PBE gives NaFeSn$_{2}$O$_{6}$ (No. 15) (antiferromagnetic order between adjacent (001) planes) a magnetization M of 0.00 μB per atom. PBE predicts that ordered MnSi$_{0.5}$Ge$_{0.5}$ (No. 4) (strained +2.25% in shear between [100] and [010]) has a magnetization M of 0.51 μB per atom. Experimentally, unstrained MnSi0.5Ge0.5 (alloy, B20 cubic chiral, P213) has a saturation moment per atom of 0.5 μB (high-field magnetization). r2SCAN gives PaCl$_{4}$ (No. 141) a magnetization M of 0.20 μB per atom. PBEsol predicts that Li2CoGeO4 (P2/m) (+2% uniaxial strain along [010]) has a magnetization M of 0.38 μB per atom. LDA (VWN) predicts that TaVSe$_{2}$Te$_{2}$ (No. 187) (using the TaNbSe$_{2}$Te$_{2}$ cell parameters) has a magnetization M of 0.10 μB per atom. r2SCAN gives Fe$_{6}$PtGe (No. 123) ([001] axis strained uniaxially by -2.4%) a magnetization M of 2.05 μB per atom. PBE+D3(BJ) predicts that TiCl$_{2}$ (No. 164) (remark: doubtful) has a magnetization M of 0.06 μB per atom. PBEsol predicts that TiNbO$_{4}$ (No. 119) has a magnetization M of 0.10 μB per atom. PBE predicts that Zr$_{2}$V$_{3}$N$_{5}$ (No. 166) (using the Zr$_{2}$Nb$_{3}$N$_{5}$ cell parameters) (remark: doubtful) has a magnetization M of 0.14 μB per atom. PBE+D3(BJ) predicts that VW2MoSe8 (P-6m2) has a magnetization M of 0.07 μB per atom. PBE+U gives rhodochrosite (manganese(II) carbonate) (R-3c) (uniaxial strain ε = +0.5% along [11-20]) a magnetization M of 0.00 μB per atom. PBE gives CuO$_{2}$ (No. 227) (8 GPa) a magnetization M of 0.32 μB per atom. r2SCAN+rVV10 predicts that CuSn$_{3}$O$_{4}$ (No. 42) has a magnetization M of 0.00 μB per atom. LDA gives VMoO5 (P4/n) (+2.4% shear strain between [001] and [110]) a magnetization M of 0.10 μB per atom. PBEsol predicts that BaCrSb2 (I4/mmm) (+1.6% uniaxial strain along [001], other dimensions held) has a magnetization M of 0.00 μB per atom. PBEsol gives CrTiN$_{2}$ (No. 166) a magnetization M of 0.51 μB per atom.